Calculations on monoclinic Zr₃Ta₅N₆ in C2/m, monoclinic with r2SCAN yield an E_f of -1.20 eV/atom.
Calculations on monoclinic PS in C2/m, monoclinic with rVV10 yield a volume per atom of 22.8 A^3/atom. When PS (C2/c) is measured, the volume is 23.57 Å³/atom (diffraction).
Calculations on zinc-blende BeS in F-43m (+2% biaxial strain in the (001) plane, other dimensions held) with PBEsol+D3(BJ) yield a direction-averaged hole mass m_h (harmonic mean) of 0.490 m0, a strain-induced change in total energy of 7.127 meV/atom and an average in-plane normal stress (+ tensile, − compressive) of 4.335 GPa.
Calculations on tetragonal Y₂HfIr₃ in P4/mmm, tetragonal with MS0 yield a volume per atom of 18.8 A^3/atom.